First-principles data

* HCl [I4mm, no. 107], under an applied pressure of 2 GPa: DFT-LDA volume 14.2 Å³/atom; vs experiment: HCl (Cmc21) at ambient pressure: volume 19.77 Å³/atom (diffraction)
* LuYO3 [P3m1, no. 156]: MACE-MPA-0+D3(BJ) (machine-learned potential) volume 13.0 Å³/atom
* Pb3CGe2 [P3m1, no. 156]: DFT-LDA volume 26.0 Å³/atom
* In2GaAlO6 [Cm, no. 8]: MACE-MPA-0 (machine-learned potential) volume 12.3 Å³/atom
* GaHfTaO6 [P42nm, no. 102], under an applied pressure of 7.5 GPa: SevenNet-0 (machine-learned potential) volume 11.3 Å³/atom
* Be2Os [P63/mmc, no. 194]: PET-OMat-S (machine-learned potential) volume 9.7 Å³/atom
* Sb2SeTe2 [R3m, no. 160]: DFT-LDA volume 29.4 Å³/atom; vs experiment: Sb2SeTe2 (R-3m): volume 30.32 Å³/atom (302 K, diffraction)
* YGaGe [P-62m, no. 189]: PET-OMAD-S (machine-learned potential) volume 20.2 Å³/atom
* hexagonal BaTiO3: GGA-PBE volume 13.5 Å³/atom; vs experiment: volume 13.21 Å³/atom (296 K, diffraction)
* Mg2SnSiO6 [R3, no. 146], uniaxial [0001] strain of +1.2%: r²SCAN volume 10.0 Å³/atom
* Zr4Cu4HgGe [Cmmm, no. 65], -0.5% isotropic strain within the (010) plane: GGA-PBEsol volume 16.6 Å³/atom
* rock-salt LaSb [Fm-3m, no. 225]: GGA-PBE volume 35.1 Å³/atom; vs experiment: volume 34.35 Å³/atom (diffraction)
* WCrGe2Si2 [Amm2, no. 38], +1% isotropic strain within the (100) plane: DFT-LDA volume 13.4 Å³/atom
* HfMoN2 [P-3m1, no. 164], +0.8% isotropic strain within the (10-10) plane: r²SCAN volume 11.0 Å³/atom
* β-Cu2P2O7, +0.5% isotropic strain within the (100) plane: GGA-PBEsol (remark: not the ground state) volume 11.1 Å³/atom; vs experiment: unstrained Cu2P2O7 (C2/m): volume 10.91 Å³/atom (diffraction)
* CuMgS2 [P-6m2, no. 187]: GGA-PBE volume 20.5 Å³/atom
* ZnCd3S3Se [P1, no. 1]: Stillinger-Weber (force field) volume 24.2 Å³/atom
* Mg3CdO4 [Cm]: GGA-PBEsol volume 12.2 Å³/atom
* Sc2InGaO6 [Cm, no. 8], uniaxial [010] strain of +1.5%: GGA-PBE volume 12.7 Å³/atom
* SiGe3N4O2 [P1]: MACE-MPA-0+D3(BJ) (machine-learned potential) volume 13.4 Å³/atom
* Sn2SSe [R-3m, no. 166]: rev-vdW-DF2 volume 26.9 Å³/atom
* Li2PdI6 [I4/mmm]: r²SCAN volume 36.4 Å³/atom
* CdZnS2 [R3m, no. 160]: Stillinger-Weber (force field) volume 22.2 Å³/atom
* AlIn2N3 [P-3m1, no. 164]: GGA-PBE volume 11.5 Å³/atom